DFT results

At the SevenNet-0 (machine-learned potential) level, ScGe (P21/m) shows an average volume per atom of 19.4 A^3/atom. At the GFN1-xTB (tight binding) level, SnPb3Se3Te (R3m) shows a second-order elastic constant C11 of 102.4 GPa, a second-order elastic constant C12 of 105.1 GPa, a second-order elastic constant C13 of -2.94 GPa, a second-order elastic constant C33 of 14.53 GPa and a second-order elastic constant C44 of 11.23 GPa. At the r2SCAN level, Sr2TiGeO6 (Fm-3m) (remark: doubtful) shows a me* of 1.65 m_e. At the HISS level, MgCdHg2S4 (I-42m) shows a K0 of 64 GPa. According to PBEsol, Rb2K2SeS (Pmn21) ((010) in-plane biaxial strain of +0.5%) has a min. optical phonon freq. at Γ (imag. as negative) of 44.39 cm^-1, a direction-averaged optical dielectric constant of 3.706 and a directionally averaged long-wavelength refractive index of 1.925. At the r2SCAN level, BeZn4SeTe4 (Imm2) ((001) in-plane biaxial strain of -0.75%) shows a cell length a of 4.160 angstrom, a b lattice parameter of 20.93 angstrom, a unit-cell parameter c of 5.952 angstrom, a theoretical density of 5.510 g/cm^3, a mean distance to the closest neighbouring atom of 2.506 angstrom and a smallest first-neighbour distance of tellurium of 2.450 angstrom. At the PBEsol level, Ti2AlSb3 (P-4m2) shows a formation enthalpy of -0.44 eV per atom. In experiments on AuCu3 (phase not stated), the bulk modulus is 151.8 GPa (300 K, cubic, from single-crystal elastic constants). According to PET-OMat-S (machine-learned potential), AuCu3 (Pmmm) has a K0 of 141 GPa. According to PBEsol, IrInS (Pmn21) (remark: doubtful) has an εs of 32.2. According to evGW0@r2SCAN, SrC2N2Se2 (C2/c) has a computed bandgap energy of 6.04 eV. At the HSE06 level, Sc2CuAgSn2S6 (Cm) shows a computed bandgap energy of 1.59 eV. At the HSE06 level, AuAgZn2 (Fm-3m) (remark: doubtful: it includes the strain energy of another functional's geometry) shows a formation enthalpy of -0.18 eV per atom. At the LAK level, HfGaAl (P4/nmm) shows a density of electronic states g(E) within roughly 0.2 eV on either side of the Fermi level of 0.354 states/eV per atom. When LuAuGe (P63mc) is measured, the volume is 19.68 Å³/atom (diffraction). At the PET-OMAD-S (machine-learned potential) level, LuAuGe (P63mc) shows an average volume per atom of 19.5 A^3/atom. At the PBEsol level, AgCu2I4 (P-42m) ((001) in-plane biaxial strain of -1.2%) shows a min. optical phonon freq. at Γ (imag. as negative) of 43.30 cm^-1. According to optB86b-vdW, Zr6In3CAs2 (Cm) (remark: doubtful: it includes the strain energy of another functional's geometry) has a mixing energy relative to Zr2InAs and Zr2InC in the R3m structure of 40.75 meV/atom. According to HSE06, MgZnCd2Te4 (Cm) has a theoretical density of 5.146 g/cm^3, a mean distance to the closest neighbouring atom of 2.742 angstrom, a cell length a of 15.10 angstrom, a b lattice parameter of 4.541 angstrom, a unit-cell parameter c of 7.883 angstrom and a β (conventional cell) of 99.90 degrees. According to PBEsol, CoNiAgIr (Pmm2) ([010] axis strained uniaxially by -1%) has a min. optical phonon freq. at Γ (imag. as negative) of 99.64 cm^-1. According to PET-OMAD-S (machine-learned potential), BaMgLi2V2O8 (P-3) has a second-order elastic constant C44 of 42.22 GPa, a ν (Hill average) of 0.272, an aggregate compressional wave velocity VP of 5.885 km s⁻¹, a S-wave velocity of the polycrystalline material of 3.295 km s⁻¹ and a Debye temperature from elastic constants of 476.6 K. According to r2SCAN+D3(BJ), ReTiMoS6 (P3m1) has a computed bandgap energy of 0.00 eV. According to LDA, ZrRuGa (P-62m) has a density of electronic states g(E) within roughly 0.2 eV on either side of the Fermi level of 0.326 states/eV per atom. At the PET-OMAD-S (machine-learned potential) level, fluorite-type AuIn2 ([111] axis strained uniaxially by +0.8%) (remark: without LO-TO splitting) shows a highest Γ-point phonon frequency of 117 cm^-1. At the PBEsol level, CsRbPdH4 (P-4n2) shows a K0 of 13 GPa. At the SevenNet-0 (machine-learned potential) level, CsCdAs (P4/nmm) shows an average volume per atom of 34.2 A^3/atom.